DFT results

| formula | symmetry | theory | result | measured |
|---|---|---|---|---|
| hexagonal Y2Ca2O5 | P6_3mc | hybrid DFT (HSE06) | theoretical least direct gap 5.68 eV | - |
| monoclinic MoVAgTeO8 | C2 | hybrid DFT (HSE06) | theoretical least direct gap 3.29 eV | - |
| Mg4Ni3O8 | I4/mmm | hybrid DFT (HSE06) | theoretical least direct gap 3.08 eV; density 4.66 g/cm³; energy above competing phases 11 meV/atom | - |
| pyrochlore lanthanum hafnium oxide | - | HSEsol | theoretical least direct gap 5.85 eV; theoretical band gap with spin-orbit coupling 5.77 eV; density 8.14 g/cm³; energy above competing phases -69 meV/atom | density = 7.84 g/cm³ (pyrochlore); La2Hf2O7 (Fd-3m): band gap = 5.6 eV (film, photoconductivity) |
| CaH4P2O8 | P-1 | hybrid DFT (HSE06) | theoretical least direct gap 7.84 eV | - |
| tetragonal Ga2In2LiAs3Se2 | I-4m2 | r2SCAN+rVV10 | theoretical least direct gap 0.88 eV | - |
| MgNb2O6 | P-31m | hybrid DFT (HSE06) | theoretical least direct gap 4.90 eV; theoretical band gap with spin-orbit coupling 4.77 eV; density 4.86 g/cm³; energy above competing phases 99 meV/atom | MgNb2O6 (Pbcn): optical gap = 4.2 eV (single crystal, 15 K, optical absorption edge); MgNb2O6 (magnocolumbite, Pbcn): density = 4.99 g/cm³ |
| orthorhombic Be2B2O5 | Cmc2_1 | hybrid DFT (HSE06) | theoretical least direct gap 9.79 eV; density 3.10 g/cm³; energy above competing phases 70 meV/atom | - |